DFT results

Formula & Symmetry & System & Method & Result & expt. \\
\hline
Ag1 Ge1 Na1 S3 & P2$_{1}$ & - & DFT (r2SCAN) & reciprocal of the direction-averaged inverse hole effective mass 1.265 mₑ & - \\
Cd3 Hg3 Se2 Te4 & P1 & neutral Te monovacancy (VTe) (next to 3 Cd and 1 Hg), pure-element reservoirs, 24-atom supercell & DFT (PBEsol) & energy of formation 1.8 eV & - \\
WP2 & Cmc21 & (010) surface, 11.2 Å film & DFT (PBE) & calculated E$_{gap}$ 0.0 eV & bulk WP2 (Cmc21): band gap = 0 eV (a metal, no gap) \\
thallium silver titanium fluoride Tl$_{2}$AgTiF$_{6}$ & Fm$\bar{3}$m & - & DFT (PBE) & formation energy from the elements -2.3 eV/atom & - \\
C1 N1 Ti2 & R$\bar{3}$m & neutral N monovacancy (VN), 28-site supercell & DFT (r2SCAN) & electronic DOS in a window of about ±0.4 eV centered on the Fermi energy 0.291 states/eV per atom & - \\
zinc-blende CdTe & - & (110) face, 9.3 Å thick layer & Stillinger-Weber (force field) & E$_{surf}$ 0.6 J/m² & - \\
intermetallic Ta$_{2}$WMo$_{2}$ & I4mm & - & PET-OMAD-S (machine-learned potential) & formation energy from the elements -0.2 eV/atom & - \\
nantokite (CuCl) & - & - & DFT (r2SCAN) & average volume per atom 19 Å³ per atom & volume = 19.90 Å³/atom (diffraction) \\
Ge1 Si1 & P1 & Ge-site C (CGe) (site 4 of 4), 1 out of 16 & DFT (PBE) & calculated largest E$_{g}$ near the Fermi energy 0.417 eV; calculated E$_{LUMO}$ − E$_{HOMO}$ 0.417 eV & Si0.5Ge0.5 (alloy, amorphous): optical gap = 1.45 eV (film, hydrogenated a-Si,Ge:H, about 50 at.% Ge, glow discharge, Tauc plot) \\
osbornite (TiN) & - & (110) face, 13.4 Å thick layer & DFT (PBEsol) & electronic DOS in a window of about ±0.2 eV centered on the Fermi energy 0.417 states/eV per atom & - \\
WMoO6 & Pmn21 & sheet, 1 layer & rev-vdW-DF2 & formation energy from the elements -2.1 eV/atom & - \\
intermetallic Ti$_{3}$Nb$_{3}$Bi$_{2}$ & R32 & - & SevenNet-0 (machine-learned potential) & single-crystal elastic constant C44 31.72 GPa & - \\
vanadium tungsten nitride VWN$_{2}$ & Imm2 & (100) face, 8.4 Å thick layer & PET-OMAD-S (machine-learned potential) & E$_{surf}$ 2.9 J/m² & - \\
Ga2AlInO6 & Cm & - & DFT (PBE) & average electron effective mass 0.25 mₑ & - \\
Cd2AsCl & R3m & - & PET-MAD-S 1.6 (machine-learned potential) & bulk elastic modulus 34 GPa & - \\
niobium silicide NbSi$_{2}$ & P3$_{2}$12 & neutral Nb monovacancy (VNb), Nb-rich limit, 27-atom supercell & SevenNet-l3i5 (machine-learned potential) & energy of formation 3.4 eV & - \\